TASK predicts that AsSeF (space group #186) has a hole mass (harmonic mean over directions) of 1.153 m_e.
PBEsol gives L21 TiCu2Al ((111)-plane biaxial strain: +1.2%) a calculated band gap of 0.00 eV.
HSE06+D3(BJ) predicts that C18H16N2O4 (space group #2) (external pressure of 4.5 GPa) has a calculated band gap of 3.14 eV.
r2SCAN gives Pb4SrTe5 (space group R-3m) (-0.8% biaxial strain in the (0001) plane) a volume of 35.3 Å³/atom.
r2SCAN predicts that Gd2C (space group #166) (-3% axial strain in the [0001] direction) has a volume of 23.1 Å³/atom.
PBEsol predicts that ScCu2Si2 (space group #139) (external pressure of 16 GPa) has a volume of 13.0 Å³/atom.
HSE06 predicts that UNi2Si2 (space group #129) (remark: doubtful: it includes the strain energy of another functional's geometry) has an energy of formation of -0.83 eV/atom.
r2SCAN gives LiTaRhTl (space group #216) a Poisson's ratio (Hill average) of 0.335, a longitudinal speed of sound in a polycrystal of 4.250 km/s, a transverse speed of sound in a polycrystal of 2.117 km/s and an elastic Debye temperature of 280.4 K.
HSE06 gives Sn4Zn4Te3Se5 (space group #8) (remark: doubtful: it includes the strain energy of another functional's geometry) an energy relative to the Cmm2 order with 58% unlike pairs of 2.420 meV/atom.
HSE06 gives Hf2WSe3Te3 (space group #156) (remark: doubtful: it includes the strain energy of another functional's geometry) an energy of formation of -0.86 eV/atom.
HSE06+D3(BJ) predicts that C14H4Te12 (space group P-1) has a calculated band gap of 0.86 eV.
SevenNet-l3i5 (machine-learned potential) predicts that YPtAlGe (space group Cmcm) (remark: doubtful: it relaxed to a cell whose proportions differ from the given one's by over 8%) has an energy of formation of -1.05 eV/atom.
PET-OMat-S (machine-learned potential) predicts that Nb4AgAlC2 (space group #187) has a bulk modulus of 153 GPa.
r2SCAN predicts that PtNiAl2 (space group #123) (P4/mmm-ordered, unlike-pair fraction 33%) has a density of states within about 0.4 eV of the Fermi level of 0.398 states/eV per atom.
HSEsol predicts that SrRuO3 (space group #11) has a calculated smallest direct gap of 1.530 eV, a hole mass (harmonic mean over directions) of 0.950 m_e, a shear modulus (Hill average) of 79.83 GPa, a Young's modulus (Hill average) of 204.2 GPa, a Poisson's ratio (Hill average) of 0.279 and a longitudinal speed of sound in a polycrystal of 6.320 km/s. In the lab, SrRuO3 (Pnma) shows a shear modulus of 60.1 GPa (sound velocities), a Young's modulus of 161 GPa (sound velocities), a Poisson's ratio of 0.343 (polycrystal, 97% dense, ultrasonic pulse-echo) and a longitudinal speed of sound of 6.31 km/s (at 97% of the theoretical density, at room temperature, by ultrasonic pulse-echo, on a sintered polycrystal).
PBEsol predicts that Hf2ZrV3N6 (space group #189) has a density of states within about 0.4 eV of the Fermi level of 0.509 states/eV per atom.
r2SCAN predicts that Hf3MnCo2 (space group #164) (remark: doubtful: it includes the strain energy of another functional's geometry) has an energy of formation of -0.30 eV/atom.
MGGAC predicts that C26H18Se2 (space group P-1) (at 2 GPa) (remark: doubtful) has a mean electron mass of 6.99 m_e.
vdW-DF gives Nb3B4 (space group #71) ((010)-plane biaxial strain: +0.8%) a density of states within about 0.2 eV of the Fermi level of 0.299 states/eV per atom.
PET-OMat-S (machine-learned potential) gives TiNbBi (space group #129) an elastic constant C44 of 64.54 GPa, a Poisson's ratio (Hill average) of 0.277, a longitudinal speed of sound in a polycrystal of 4.502 km/s, a transverse speed of sound in a polycrystal of 2.502 km/s and an elastic Debye temperature of 305.1 K.
PBEsol predicts that AgCu6In (space group #187) has a calculated band gap of 0.00 eV.
r2SCAN gives Rb8SeSTe2 (space group #10) (remark: doubtful) a hole mass (harmonic mean over directions) of 2.756 m_e.
PBEsol predicts that PbSrTi2O6 (space group #123) (external pressure of 4 GPa) has a volume of 11.7 Å³/atom.
v2-sregTM predicts that HfPtSe2Te2 (space group P-3m1) has a density of states within about 0.2 eV of the Fermi level of 0.188 states/eV per atom.